Task: estimate the PBE result for Al5GaN6 [Cm, no. 8].
Answer: lattice parameter along the a axis 16.33 Å, unit-cell edge length b 3.143 Å, unit cell dimension c 5.061 Å and β (conventional cell) 90.03 °

Task: estimate the optB88-vdW result for a sheet of 2H-molybdenum ditelluride [P63/mmc, no. 194] (2-layer).
Answer: valence band maximum below the vacuum level 5.05 eV
When MoTe2 (P63/mmc) is measured, the ionisation energy is 4.9 eV ((0001) face, photoemission).

Task: estimate the PBE0 result for spinel magnesium scandium sulfide.
Answer: calculated band-gap energy 3.32 eV
Measurements on MgSc2S4 (Fd-3m) find a band gap of 3.0 eV (powder, 300 K, optical).

Task: estimate the PBE result for a (111)-oriented Ru3Cu surface [Pm-3m, no. 221] (film 6.5 angstroms in thickness).
Answer: net spin moment 0.29 μB/atom

Task: estimate the PBE result for a (100)-oriented AlCu3 surface [Pmmn, no. 59] (film 4.2 angstroms in thickness).
Answer: surface energy per unit area 1.24 J m⁻²

Task: estimate the HSE06@PBE result for the (010) surface of GeSiO4 [P21/c] (6.6 Å film).
Answer: calculated band-gap energy 4.65 eV

Task: estimate the AM05 result for the (001) surface of PtCuAl2 [P21] (9.6 Å film).
Answer: mean density of states in a window of roughly ±0.2 eV centred on E_F 0.311 states/eV per atom

Task: estimate the PBE result for a (110)-oriented TiSiGe surface [F222, no. 22] (film 6.3 angstroms in thickness).
Answer: work function φ 4.56 eV

Task: estimate the PBE result for a (11-20)-oriented TaTiHfN3 surface [P3m1, no. 156] (film 4.6 angstroms in thickness).
Answer: work function φ 3.28 eV

Task: estimate the PBEsol result for InSc3N4 [C2/m, no. 12].
Answer: average nearest-neighbor distance around In (CN = 6) 2.295 Å

Task: estimate the PBE result for Sn2Zr3Ta3 [Pmm2, no. 25].
Answer: mean density of states in a window of roughly ±0.4 eV centred on E_F 1.215 states/eV per atom

Task: estimate the revPBE result for ReCaSr2S6 [I4/m, no. 87] (remark: doubtful: the average over energy may be far from the value at the Fermi level itself, and can even change the other way).
Answer: mean density of states in a window of roughly ±0.4 eV centred on E_F 0.525 states/eV per atom

Task: estimate the PBE result for a Ru_Co center in NiCoSi4 [P4/mmm, no. 123] (substituted fraction x = 1/4).
Answer: ΔE_sub 0.74 eV

Task: estimate the LAK result for InAlSc4N6 [C2/m, no. 12] (remark: doubtful: it includes the strain energy of another functional's geometry).
Answer: ΔH_f -1.54 eV/atom

Task: estimate the r2SCAN result for Ga2InAs3 [P3m1, no. 156].
Answer: calculated maximum gap around the Fermi energy 0.234 eV and calculated gap between the highest occupied and lowest unoccupied levels 0.234 eV

Q: What does PBEsol give for a (0001) film of Y (about 11 Å thick, with Zr for the outermost Y)?
A: The mean density of states in a window of roughly ±0.2 eV centred on E_F is 1.994 states/eV per atom.

Task: estimate the PBE+D3 result for Sb2GaAl2As5 [Cm, no. 8].
Answer: ΔH_f -0.11 eV/atom

Q: What does PW91 give for a (110)-oriented MoTiSi4 surface [F222, no. 22] (film 8.2 angstroms in thickness)?
A: The work function φ is 4.11 eV.

Task: estimate the r2SCAN result for a (100)-oriented NiPtGeSi surface [Pmn21, no. 31] (film 7.1 angstroms in thickness).
Answer: work function φ 4.83 eV

Q: What does r2SCAN give for the (0001) surface of beta-Sn3N4 [P63/m] (6.9 Å film)?
A: The mean nearest-neighbor separation is 2.061 Å, the extent of the slab's atomic coordinates along the surface normal is 7.322 Å and the shortest interatomic distance is 2.045 Å.

Task: estimate the PBEsol result for a (100)-oriented ferroelectric orthorhombic hafnium oxide surface (film 7.8 angstroms in thickness).
Answer: mean nearest-neighbor separation 1.996 Å, extent of the slab's atomic coordinates along the surface normal 6.936 Å and shortest interatomic distance 1.919 Å

Q: What does r2SCAN0 give for a (100)-oriented zirconium titanate surface [Pmma, no. 51] (film 9.7 angstroms in thickness)?
A: The calculated direct gap E_g,dir is 5.328 eV.
Experiment gives bulk ZrTiO4 (alloy, Pbcn) a band gap of 3.65 eV (diffuse reflectance at room temperature).

Q: What does PBE give for a (100)-oriented Al2NiTa surface [I-4m2, no. 119] (film 9.4 angstroms in thickness)?
A: The mean density of states in a window of roughly ±0.2 eV centred on E_F is 0.709 states/eV per atom.

Task: estimate the HSE06 result for the (010) surface of Sb4Se3Te3 [C2/m] (8.3 Å film).
Answer: valence band maximum below the vacuum level 5.32 eV

Q: What does LDA give for a sheet of In3Sb3Se4S2Te3 (remark: doubtful)?
A: The E_vac − E_CBM is 5.27 eV.

Task: estimate the PBE result for SnTiSrBaO6 [I-4, no. 82].
Answer: calculated band-gap energy 3.12 eV

Task: estimate the PBEsol result for a (10-10)-oriented C14 Cr2Ta surface (film 8.4 angstroms in thickness) (remark: doubtful).
Answer: mean density of states in a window of roughly ±0.2 eV centred on E_F 1.258 states/eV per atom

Task: estimate the PBEsol+D3(BJ) result for a Ge_Sb center in a sheet of Bi2Sb2SeTe5 (substituted fraction x = 1/4) (remark: doubtful: it includes the strain energy of another functional's geometry).
Answer: ΔE_sub 0.54 eV

Task: estimate the LDA result for a (100)-oriented SnGe surface [Fmmm, no. 69] (film 11.0 angstroms in thickness) (remark: doubtful).
Answer: mean density of states in a window of roughly ±0.2 eV centred on E_F 0.514 states/eV per atom

Q: What does r2SCAN give for the (100) surface of Si5C2Ge3 [I-4m2] (7.1 Å film)?
A: The work function φ is 4.66 eV.

Task: estimate the RPBE result for a W_Mo center in ReMoS2Te2 [Imm2, no. 44] (substituted fraction x = 1/4).
Answer: mean density of states in a window of roughly ±0.4 eV centred on E_F 0.401 states/eV per atom

Task: estimate the PBE+rVV10L result for a v_Sb^0 center (site 1 of 2) in GeSb2S2Te2 [R3m, no. 160] (28-site supercell) (remark: doubtful).
Answer: total spin moment per cell 0.104 μ_B and maximum site-projected spin moment 0.016 μ_B